Simulation summary

## CaYCuGa in F-43m, no. 216
PBEsol+SOC results
volume: 21.6 Å³ per atom

## Ba2LaZrO6 in C2/m, no. 12, pressure: 8 GPa
PET-MAD-S 1.6 (machine-learned potential) results
lowest optical phonon at the zone centre (negative if imaginary): 79.32 cm⁻¹

## zinc germanium dinitride in R-3m, no. 166, under biaxial strain of +1% in the (10-10) plane
DFT (r2SCAN) results
volume: 9.7 Å³ per atom
measured: unstrained ZnGeN2 (Pna21): volume 11.40 Å³/atom (diffraction)

## Ga2AlN2P in Cm
DFT (r2SCAN) results
longitudinal speed of sound in a polycrystal: 7.621 km/s
transverse speed of sound in a polycrystal: 4.401 km/s
elastic Debye temperature: 609.3 K

## ZnSnSb2 in I-42d, +0.75% biaxial strain in the (110) plane
optB88-vdW results
volume: 32.9 Å³ per atom

## MgTlAs in P4/nmm, on the lattice of MgTlSb
DFT (LDA) results
remark: doubtful: the gap is so narrow that the bands may be crossed or inverted
calculated smallest direct gap: 0.427 eV

## K2NaLiCu4Se4 in C2/m
HISS results
remark: doubtful: the cell and its end members may not have kept one structure
energy of mixing from KNaCu2Se2 and KLiCu2Se2 in the P-3m1 structure: 11.20 meV/atom

## SrCaNiGa in R3m, no. 160
SevenNet-l3i5 (machine-learned potential) results
lowest optical phonon at the zone centre (negative if imaginary): 78.77 cm⁻¹

## NaClF2 in P63/mmc, no. 194
GW (G₀W₀@PBE) results
calculated band gap: 6.77 eV

## ScTiIr2 in Cmmm
DFT-PBEsol results
volume: 15.4 Å³ per atom

## Mg2Pd3Sn in P-3m1, no. 164
DFT (r2SCAN) results
density of states within about 0.2 eV of the Fermi level: 0.330 states/eV per atom
Drude plasma energy (mean over directions): 6.978 eV
Drude plasma energy (in the basal plane): 6.992 eV
Drude plasma energy (along c): 6.949 eV
resistivity times mean free path, ρλ (mean over directions): 9.913 10⁻¹⁶ Ω m²
resistivity times mean free path, ρλ (in the basal plane): 9.664 10⁻¹⁶ Ω m²

## Be2SnGeAs4 in I-4, no. 82, +2% biaxial strain in (001), no Poisson relaxation
DFT-PBEsol results
calculated band gap: 0.59 eV

## Si5Ge in P3m1, no. 156
DFT (r2SCAN) results
density: 2.871 g/cm³
mean distance to the nearest neighbour: 2.362 Å
lattice constant a: 3.873 Å
lattice constant c: 9.485 Å
mean distance from the Ge site to its 4 nearest neighbours: 2.387 Å

## Al4SnO8 in C2/m, no. 12
DFT (r2SCAN) results
calculated smallest direct gap: 4.449 eV

## Mg2PbS3 in P-3m1
DFT (LDA) results
calculated band gap: 1.11 eV

## HfVW in P4/nmm
BLYP results
density of states within about 0.2 eV of the Fermi level: 1.271 states/eV per atom

## MgBi4O8 in P-1, no. 2, under biaxial strain of -1% in the (001) plane
evGW0@r2SCAN results
calculated band gap: 2.35 eV

## Zn7Se2Te5 in R3m, no. 160
hybrid DFT (HSE06) results
calculated smallest direct gap: 1.495 eV
hole mass (harmonic mean over directions): 0.296 m_e

## CsRb2ReO4 in I-4, no. 82, +2.4% biaxial strain in (001), no Poisson relaxation
DFT (r2SCAN) results
static dielectric constant: 10.0

## Pb2Ca2IBr7 in Cm, no. 8
HSE06+D3(BJ) results
remark: without LO-TO splitting
highest zone-center phonon frequency: 221 cm⁻¹

## CaAuGa6 in P4/mmm, no. 123
MACE-MPA-0 (machine-learned potential) results
formation energy: -0.33 eV per atom

## Rb2YScSe4 in P2/m, no. 10
hybrid DFT (HSE06) results
calculated smallest direct gap: 2.554 eV

## SiBiSe3 in R-3, no. 148
rev-vdW-DF2 results
volume: 27.9 Å³ per atom

## CdRhNiHg in F-43m, no. 216
hybrid DFT (HSE06) results
calculated band gap: 0.00 eV